First-principles data

Be$_3$OF$_4$ [P2/m]
functional: DFT-r2SCAN
volumetric mass density: 2.54 g cm⁻³
energy above the lowest-energy combination of other phases: 36 meV/atom
cohesive energy of the solid: 5.53 eV per atom

ScZrCoZn [F-43m]
functional: DFT-PBE
net spin moment: 0.00 Bohr magnetons per atom

KMoBr$_4$ [Cmcm]
functional: r2SCAN+rVV10
formation energy per atom: -1.07 eV per atom

CrSI [P2$_1$/m]
functional: r2SCAN+rVV10
largest atom-resolved magnetic moment: 2.80 Bohr magnetons
magnetization: 0.46 T
lowest energy among non-FM spin configurations, referenced to FM: 1 meV per magnetic atom

LaNiGa [P2$_1$/c]
functional: DFT-r2SCAN
volumetric mass density: 7.13 g cm⁻³
energy above the lowest-energy combination of other phases: -46 meV/atom
cohesive energy of the solid: 4.42 eV per atom
D(E$_F$): 0.46 per eV per atom

Cu$_3$PTe$_4$ [I$\bar{4}$2m]
functional: r2SCAN+rVV10
volumetric mass density: 6.03 g cm⁻³
energy above the lowest-energy combination of other phases: 59 meV/atom
cohesive energy of the solid: 3.26 eV per atom
D(E$_F$): 0.12 per eV per atom

stannite Cu$_2$ZnSnSe$_4$
functional: DFT-r2SCAN
volume: 23.1 Å3/atom
experiment: volume 22.93 Å³/atom (diffraction)

LiNi$_4$O$_4$F [P4/nmm], element: Li
functional: r2SCAN+U
energy relative to competing phases after complete removal of lithium: 240 meV/atom